Calculated properties

We ran optPBE-vdW on the V-Ru compound V₃Ru (Immm) and found that its D(E) averaged from about 0.2 eV below to about 0.2 eV above EF is 0.688 states/eV per atom and its average band velocity magnitude at EF is 4.306 10⁵ m/s.
When the iron vanadium oxide FeVO₄ (F222) (on the lattice of FeNbO4) is calculated with r2SCAN+rVV10, the highest spin moment of any atom is 3.957 μB. Experimentally, unstrained FeVO4 (P-1) has an ordered moment of 4.51 μB (for Fe, the largest of three sites, along the ellipse's major axis, at 2 K, by neutron diffraction).
We ran PBEsol on ScAlN2 (I41/amd) (+1.5% biaxial strain in the (001) plane) and found that its volume per atom is 10.1 Å3/atom.
When wolframite InTaO4 (P2/c) (+1% uniaxial strain along [010], other dimensions held) is calculated with HSE06+BSE, the lowest direct exciton binding energy is 0.524 eV, the lowest optically allowed excitonic transition energy is 4.984 eV and the n_BSE(589 nm) is 2.236.
When the Ti-In compound Ti₃In (Fmmm) is calculated with PBEsol, the volume per atom is 17.5 Å3/atom.
When Rb2In4IClBr4 (Cmmm) is calculated with HSE06, the volume per atom is 40.0 Å3/atom.
When LaLuSe₂F₂ (Amm2) is calculated with r2SCAN, the volume per atom is 23.6 Å3/atom.
We ran MS-PBEl on CSi3 (P-4m2) and found that its D(E) averaged from about 0.2 eV below to about 0.2 eV above EF is 0.081 states/eV per atom.
When the strontium platinum hydride Sr₂PtH₄ (I4/mmm) (-2% biaxial strain in the (001) plane) is calculated with r2SCAN, the E_strained − E_unstrained is 3.728 meV atom⁻¹ and the ⟨σ∥⟩ (tension positive) is -2.092 GPa.
When the zirconium titanium carbide ZrTi₂C (C2/m) is calculated with vdW-DF3-opt2, the D(E) averaged from about 0.4 eV below to about 0.4 eV above EF is 0.964 states/eV per atom.
When B2PAs (P-4m2) (-1.5% biaxial strain in the (100) plane) is calculated with DD-r2SCANH, the theoretical band-gap energy is 1.68 eV.
When the aluminum tin sulfide AlSnS₂ (R-3m) is calculated with PET-OMAD-S (machine-learned potential), the volume per atom is 20.8 Å3/atom.